sodium lithium gallium selenide NaLiGa2Se4 (C2221) / PET-OMat-S (machine-learned potential) / modulus of rigidity (Hill average): 10.53 GPa / aggregate Young's modulus Y (VRH): 28.00 GPa / Poisson's ratio (Voigt–Reuss–Hill average): 0.330 / longitudinal acoustic velocity (polycrystalline average): 3.334 km/s / transverse sound velocity vt of the polycrystalline aggregate: 1.679 km/s / elastic-constant Debye temperature TD: 186.9 K
PdCoNi6 intermetallic (P4/mmm) / SevenNet-l3i5 (machine-learned potential) / modulus of rigidity (Hill average): 74.32 GPa / aggregate Young's modulus Y (VRH): 200.5 GPa / stiffness matrix element C11: 281.2 GPa / stiffness matrix element C12: 189.8 GPa / stiffness matrix element C13: 189.3 GPa / stiffness matrix element C33: 287.7 GPa
MoSSe (P3m1) / optB88-vdW / modulus of rigidity (Hill average): 30.25 GPa / aggregate Young's modulus Y (VRH): 75.26 GPa / stiffness matrix element C11: 154.6 GPa / stiffness matrix element C12: 6.65 GPa / stiffness matrix element C13: 30.45 GPa / stiffness matrix element C33: 47.84 GPa
cristobalite-type boron phosphate (I-4) / PBE+D3(BJ) / modulus of rigidity (Hill average): 65.11 GPa / aggregate Young's modulus Y (VRH): 147.9 GPa / stiffness matrix element C11: 154.5 GPa / stiffness matrix element C12: -27.79 GPa / stiffness matrix element C13: 55.70 GPa
AlWCo4 intermetallic (F-43m) / MACE-MPA-0 (machine-learned potential) / modulus of rigidity (Hill average): 83.77 GPa / aggregate Young's modulus Y (VRH): 222.5 GPa / stiffness matrix element C11: 300.5 GPa / stiffness matrix element C12: 172.9 GPa / stiffness matrix element C44: 100.5 GPa
Ba2RuTaO6 (Fm-3m) / SevenNet-l3i5 (machine-learned potential) / modulus of rigidity (Hill average): 73.86 GPa / aggregate Young's modulus Y (VRH): 193.2 GPa / Poisson's ratio (Voigt–Reuss–Hill average): 0.308 / longitudinal acoustic velocity (polycrystalline average): 5.832 km/s / transverse sound velocity vt of the polycrystalline aggregate: 3.072 km/s / elastic-constant Debye temperature TD: 425.8 K
monoclinic H2CdO2 / LDA / modulus of rigidity (Hill average): 22.15 GPa / aggregate Young's modulus Y (VRH): 61.54 GPa / relative total energy (P-3m1 phase taken as zero): -20.52 meV per atom
IrRh2Al intermetallic (P4/mmm) / PET-OMat-S (machine-learned potential) / modulus of rigidity (Hill average): 119.9 GPa / aggregate Young's modulus Y (VRH): 305.9 GPa / stiffness matrix element C11: 412.5 GPa / stiffness matrix element C12: 122.4 GPa / stiffness matrix element C13: 175.1 GPa / stiffness matrix element C33: 292.2 GPa
NiNbMo2 intermetallic (Fm-3m), in the unit cell of TiNbMo2 / MACE-MPA-0 (machine-learned potential) / modulus of rigidity (Hill average): 23.64 GPa / aggregate Young's modulus Y (VRH): 65.84 GPa / stiffness matrix element C11: 111.0 GPa / stiffness matrix element C12: 98.18 GPa / stiffness matrix element C44: 51.92 GPa / Poisson's ratio (Voigt–Reuss–Hill average): 0.393
lanthanum gallate (LaGaO3) (Pm-3m) / optB88-vdW / modulus of rigidity (Hill average): 108.2 GPa / aggregate Young's modulus Y (VRH): 270.5 GPa / stiffness matrix element C11: 318.1 GPa / stiffness matrix element C12: 111.5 GPa / stiffness matrix element C44: 111.6 GPa
gallium phosphide (GaP) (P63mc), in the unit cell of InP / PBE+D4 (remark: doubtful) / modulus of rigidity (Hill average): 29.06 GPa / aggregate Young's modulus Y (VRH): 54.71 GPa / stiffness matrix element C11: 53.38 GPa / stiffness matrix element C12: 5.54 GPa / stiffness matrix element C13: -10.52 GPa / stiffness matrix element C33: 71.13 GPa [experimental value: unstrained GaP (F-43m): Young's modulus = 142 GPa; unstrained GaP (zincblende, F-43m): shear modulus = 58 GPa (isotropic polycrystal average)]
silicon (Si) / PBEsol / modulus of rigidity (Hill average): 61.63 GPa / aggregate Young's modulus Y (VRH): 151.6 GPa / stiffness matrix element C11: 156.4 GPa / stiffness matrix element C12: 62.39 GPa / stiffness matrix element C44: 73.86 GPa [experimental value: shear modulus = 64.1 GPa, Young's modulus = 169 GPa (single crystal, bulk crystal), C11 = 166 GPa (diamond, ultrasonic wave propagation), C12 = 63.9 GPa (diamond, single crystal, pure), C44 = 79.6 GPa (single crystal, 298 K, adiabatic)]
Cs2SiF6 (Fm-3m) / PBE+D3 / modulus of rigidity (Hill average): 6.61 GPa / aggregate Young's modulus Y (VRH): 17.95 GPa / stiffness matrix element C11: 30.76 GPa / stiffness matrix element C12: 16.47 GPa / stiffness matrix element C44: 6.27 GPa
MgO (Fm-3m) / r²SCAN / modulus of rigidity (Hill average): 138.2 GPa / aggregate Young's modulus Y (VRH): 326.7 GPa / stiffness matrix element C11: 321.1 GPa / stiffness matrix element C12: 96.30 GPa / stiffness matrix element C44: 158.6 GPa [experimental value: shear modulus = 130 GPa, Young's modulus = 310 GPa (at room temperature, on a single crystal), C11 = 296.7 GPa (rocksalt (cubic periclase), single crystal, 300 K, Brillouin light scattering), C12 = 93 GPa (cubic), C44 = 148 GPa (periclase, single crystal, 298 K)]
Co5Ag6Au intermetallic (P3m1) / PET-OMat-S (machine-learned potential) / modulus of rigidity (Hill average): 33.04 GPa / aggregate Young's modulus Y (VRH): 90.64 GPa / stiffness matrix element C11: 183.7 GPa / stiffness matrix element C12: 109.8 GPa / stiffness matrix element C13: 76.47 GPa / stiffness matrix element C33: 173.7 GPa
B1 yttrium antimonide / MACE-MPA-0 (machine-learned potential) / modulus of rigidity (Hill average): 35.42 GPa / aggregate Young's modulus Y (VRH): 88.38 GPa / stiffness matrix element C11: 138.9 GPa / stiffness matrix element C12: 18.10 GPa / stiffness matrix element C44: 24.39 GPa / Poisson's ratio (Voigt–Reuss–Hill average): 0.248
zinc titanium molybdenum oxide ZnTiMoO6 (Cm) / MACE-MPA-0 (machine-learned potential) / modulus of rigidity (Hill average): 32.91 GPa / aggregate Young's modulus Y (VRH): 87.63 GPa / Poisson's ratio (Voigt–Reuss–Hill average): 0.331 / longitudinal acoustic velocity (polycrystalline average): 5.353 km/s / transverse sound velocity vt of the polycrystalline aggregate: 2.689 km/s / elastic-constant Debye temperature TD: 388.2 K
tantalum niobium nitride TaNbN2 (Imm2) / PBE / modulus of rigidity (Hill average): 245.7 GPa / aggregate Young's modulus Y (VRH): 589.0 GPa / Poisson's ratio (Voigt–Reuss–Hill average): 0.199 / longitudinal acoustic velocity (polycrystalline average): 7.534 km/s / transverse sound velocity vt of the polycrystalline aggregate: 4.619 km/s
V6GaPb intermetallic (Pm-3) / PET-OMat-S (machine-learned potential) / modulus of rigidity (Hill average): 18.49 GPa / aggregate Young's modulus Y (VRH): 53.12 GPa / stiffness matrix element C11: 181.3 GPa / stiffness matrix element C12: 118.5 GPa / stiffness matrix element C44: 12.77 GPa / Poisson's ratio (Voigt–Reuss–Hill average): 0.436
Cd6S5Se (P-4m2) / PET-OMAD-S+D3(BJ) (machine-learned potential) / modulus of rigidity (Hill average): 14.74 GPa / aggregate Young's modulus Y (VRH): 41.05 GPa / stiffness matrix element C11: 89.09 GPa / stiffness matrix element C12: 43.18 GPa / stiffness matrix element C13: 58.21 GPa / stiffness matrix element C33: 73.54 GPa
zirconium cobalt iridium antimonide Zr4CoIr3Sb4 (P-43m) / LDA / modulus of rigidity (Hill average): 79.91 GPa / aggregate Young's modulus Y (VRH): 208.2 GPa / stiffness matrix element C11: 283.5 GPa / stiffness matrix element C12: 122.1 GPa / stiffness matrix element C44: 79.39 GPa
silicon diselenide (SiSe2) (Ibam), in the unit cell of SiS2 / optB88-vdW / modulus of rigidity (Hill average): 12.58 GPa / aggregate Young's modulus Y (VRH): 34.11 GPa
In8P5As3 (Pm) / SevenNet-0+D3(BJ) (machine-learned potential) / modulus of rigidity (Hill average): 23.60 GPa / aggregate Young's modulus Y (VRH): 62.47 GPa
NiMn3Te4 (C2/m) / MACE-MPA-0 (machine-learned potential) / modulus of rigidity (Hill average): 19.63 GPa / aggregate Young's modulus Y (VRH): 50.55 GPa
tin telluride (SnTe) (P63/mmc), relaxed from the NiAs structure type / PET-OMAD-S (machine-learned potential) / modulus of rigidity (Hill average): 11.99 GPa / aggregate Young's modulus Y (VRH): 32.52 GPa / ΔE relative to the B1 phase: 60.74 meV per atom / Poisson's ratio (Voigt–Reuss–Hill average): 0.356 / longitudinal acoustic velocity (polycrystalline average): 2.882 km/s / transverse sound velocity vt of the polycrystalline aggregate: 1.361 km/s [experimental value: SnTe (Fm-3m): shear modulus = 19.7 GPa (ultrasonic pulse echo), Young's modulus = 51.2 GPa (ultrasonic pulse echo), Poisson's ratio = 0.267 (isotropic average of measured elastic constants), longitudinal speed of sound = 3005 m/s, transverse speed of sound = 1750 m/s (ultrasonic pulse echo)]
Hg6S5Te (P3m1) / PET-OMat-S (machine-learned potential) / modulus of rigidity (Hill average): 14.84 GPa / aggregate Young's modulus Y (VRH): 40.10 GPa / stiffness matrix element C11: 63.77 GPa / stiffness matrix element C12: 36.14 GPa / stiffness matrix element C13: 31.82 GPa / stiffness matrix element C33: 77.96 GPa
tantalum niobium carbide TaNb2C3 (Amm2) / PET-OMat-S (machine-learned potential) / modulus of rigidity (Hill average): 92.42 GPa / aggregate Young's modulus Y (VRH): 248.6 GPa
hafnium niobium nitride Hf3NbN4 (Pm-3m), in the unit cell of Ti3NbN4 / SevenNet-l3i5 (machine-learned potential) / modulus of rigidity (Hill average): 137.2 GPa / aggregate Young's modulus Y (VRH): 376.3 GPa / stiffness matrix element C11: 966.5 GPa / stiffness matrix element C12: 245.8 GPa / stiffness matrix element C44: 62.24 GPa / Poisson's ratio (Voigt–Reuss–Hill average): 0.371
SbGaAlN3 (Cc) / SevenNet-0+D3(BJ) (machine-learned potential) / modulus of rigidity (Hill average): 59.25 GPa / aggregate Young's modulus Y (VRH): 153.8 GPa / Poisson's ratio (Voigt–Reuss–Hill average): 0.298 / longitudinal acoustic velocity (polycrystalline average): 6.079 km/s / transverse sound velocity vt of the polycrystalline aggregate: 3.259 km/s / elastic-constant Debye temperature TD: 461.7 K
TaRu11 intermetallic (R32) / PET-MAD-S 1.6 (machine-learned potential) / modulus of rigidity (Hill average): 132.6 GPa / aggregate Young's modulus Y (VRH): 338.7 GPa / stiffness matrix element C11: 430.5 GPa / stiffness matrix element C12: 178.0 GPa / stiffness matrix element C13: 138.1 GPa / stiffness matrix element C33: 514.8 GPa
RuCoMnNi intermetallic (Pmmm) / MACE-MPA-0 (machine-learned potential) / modulus of rigidity (Hill average): 112.2 GPa / aggregate Young's modulus Y (VRH): 281.8 GPa / Poisson's ratio (Voigt–Reuss–Hill average): 0.256 / longitudinal acoustic velocity (polycrystalline average): 6.023 km/s / transverse sound velocity vt of the polycrystalline aggregate: 3.451 km/s / elastic-constant Debye temperature TD: 497.8 K
BiPS4 (I-4) / PET-OMAD-S+D3(BJ) (machine-learned potential) / modulus of rigidity (Hill average): 17.74 GPa / aggregate Young's modulus Y (VRH): 46.91 GPa / stiffness matrix element C11: 83.20 GPa / stiffness matrix element C12: 34.47 GPa / stiffness matrix element C13: 34.28 GPa / stiffness matrix element C33: 44.64 GPa